We ran r2SCAN on Ag5Ga6O12 [P-3m1] and found that its volume per atom is 12.3 Å^3/atom.
We ran r2SCAN on OsRh<sub>2</sub>Ir<sub>2</sub>Pt [P4mm, no. 99] and found that its volume per atom is 14.2 Å^3/atom.
When GdBiO3 [P21/m] is calculated with r2SCAN, the volume per atom is 16.0 Å^3/atom.
We ran r2SCAN on SrTm2O4 [Cmcm] and found that its volume per atom is 14.2 Å^3/atom. In the lab, SrTm2O4 (Pnma) shows a volume of 14.26 Å³/atom (diffraction).
When AgHfF<sub>6</sub> [C2/m, no. 12] is calculated with r²SCAN+rVV10, the volume per atom is 17.3 Å^3/atom.
We ran r²SCAN+rVV10 on (H<sub>3</sub>O)<sub>8</sub>NiSn<sub>3</sub>(Cl<sub>2</sub>)Cl<sub>22</sub>·32H<sub>2</sub>O [P1, no. 1] and found that its volume per atom is 11.0 Å^3/atom.
We ran r2SCAN on Sc5O [C2/c] and found that its volume per atom is 20.4 Å^3/atom.
We ran r2SCAN on Ir<sub>2</sub>HgAs<sub>2</sub> [I4/mmm, no. 139] and found that its volume per atom is 24.3 Å^3/atom.
When AuAl [Pnma] is calculated with r2SCAN, the volume per atom is 17.2 Å^3/atom.
When Hf<sub>2</sub>RuAu [P4/nmm, no. 129] is calculated with r2SCAN, the volume per atom is 18.1 Å^3/atom.
When Zn<sub>2</sub>Sc<sub>3</sub>In<sub>5</sub>Sn<sub>2</sub>O<sub>18</sub> [P-1, no. 2] is calculated with r2SCAN, the volume per atom is 12.5 Å^3/atom.
When RbAlSe<sub>2</sub> [C2/c, no. 15] is calculated with r²SCAN+rVV10, the volume per atom is 30.8 Å^3/atom.
We ran HSEsol on LuMg<sub>2</sub>AuO<sub>4</sub> [P-3m1, no. 164] and found that its volume per atom is 13.3 Å^3/atom.
We ran r2SCAN on WZnAl<sub>2</sub> [I4/mmm, no. 139] and found that its volume per atom is 14.6 Å^3/atom.
When Dion–Jacobson CsLaTa<sub>2</sub>O<sub>7</sub> is calculated with r2SCAN, the volume per atom is 15.8 Å^3/atom.
When Y3ZnPO3F2 [R-3m] is calculated with r2SCAN, the volume per atom is 14.4 Å^3/atom.